Calculated properties

At the DFT-PBE level, CdHgSTe(11-20) in P3m1, No. 156 (8.7 Å film) shows an electron affinity (EA) of 4.35 eV.
According to HSE06@PBE, the (10-10) surface of wurtzite GaAs in P63mc (13.9 Å film) has an electron affinity (EA) of 3.75 eV. In the lab, GaAs (cubic, F-43m) shows an electron affinity of 4.07 eV.
At the DFT-PBE level, CaMgSi(010) in Pnma, No. 62 (4.4 Å film) shows an electron affinity (EA) of 1.85 eV.
According to HSE06@PBE, a sheet of Bi2In2As3Br3 (remark: doubtful) has an electron affinity (EA) of 4.80 eV.
At the HSE06@PBE level, a freestanding sheet of GaS in R-3m, No. 166 (1 layer) shows an electron affinity (EA) of 3.35 eV.
At the PBE0@PBE level, a freestanding sheet of Sn2S3Se in Cm, No. 8 (1 layer) (remark: doubtful) shows an electron affinity (EA) of 4.62 eV.
At the DFT-PBE level, the (11-20) surface of Sn2SeTe in R-3m (4.3 Å film) shows an electron affinity (EA) of 3.67 eV.
At the WC level, P substituting for Te (P(Te)) in a sheet of In2TeSe (25% P) (remark: doubtful) shows an electron affinity (EA) of 5.30 eV.
At the PBE0@PBE level, a freestanding sheet of CdI2-type HfSe2 (1 layer) shows an electron affinity (EA) of 4.31 eV.
At the DFT-PBEsol level, the (001) surface of SnS2 in Fd-3m (5.2 Å film) shows an electron affinity (EA) of 4.65 eV. Measurements on SnS2 (2H polytype, hexagonal layered, P-3m1) find an electron affinity of 4.16 eV (single crystal, (001) face, 300 K, IPES and XPS secondary electron cut-off).
According to rSCAN, the (110) surface of zinc-blende MgSe in F-43m (8.4 Å film) has an electron affinity (EA) of 3.22 eV.
At the PW91 level, hexagonal ZnTe(10-10) in P6_3mc, No. 186 (15.1 Å film) shows an electron affinity (EA) of 3.82 eV. Experimentally, ZnTe (cubic, F-43m) has an electron affinity of 3.53 eV (298 K).
According to DFT-PBEsol, a (11-20) thin film of AlBN2 (about 7 Å thick ({110} on the underlying cubic axes), with Sc for the outermost Al) has an electron affinity (EA) of 1.37 eV.
According to DFT-PBEsol, Mg2SnS3(010) in Immm, No. 71 (5.5 Å film) has an electron affinity (EA) of 2.87 eV.
At the DFT-PBEsol level, Al3NPSb(010) in Cm, No. 8 (5.4 Å film) shows an electron affinity (EA) of 4.74 eV.
According to r2SCAN+D3(BJ), a sheet of Hf2Zr3S10 has an electron affinity (EA) of 5.21 eV.
According to DFT-PBE, the (11-20) surface of SnGe3 in P3m1 (10.4 Å film, hydrogen-capped) has an electron affinity (EA) of 3.61 eV.
At the DFT-PBEsol level, Al2AsSb(11-20) in R3m, No. 160 (4.2 Å film) shows an electron affinity (EA) of 3.56 eV.
According to DFT-PBE, α-cristobalite-like CO2(001) in P4_12_12, No. 92 (16.9 Å film) has an electron affinity (EA) of 3.54 eV.
According to PBE0@PBE, a freestanding sheet of W3MoS7Te in Cm, No. 8 (2 layers) (remark: doubtful) has an electron affinity (EA) of 3.01 eV.
According to DFT (LDA), neutral Bi on the Sb site (Bi(Sb)) in a sheet of BiSbSe2Te (20-atom cell) has an electron affinity (EA) of 4.90 eV.
At the DFT-PBE level, CaAl2Si2(11-20) in P-3m1, No. 164 (4.2 Å film) shows an electron affinity (EA) of 3.65 eV.
At the DFT (LDA) level, the (100) surface of SnO2 in P42/nmc (7.2 Å film) shows an electron affinity (EA) of 6.80 eV. Experimentally, SnO2 (P42/mnm) has an electron affinity of 4.8 eV.
At the PBE0@PBE level, Al2O3(11-20) in R-3, No. 148 (4.8 Å film) shows an electron affinity (EA) of 2.72 eV. Experimentally, Al2O3 (phase not stated) has an electron affinity of 1.35 eV.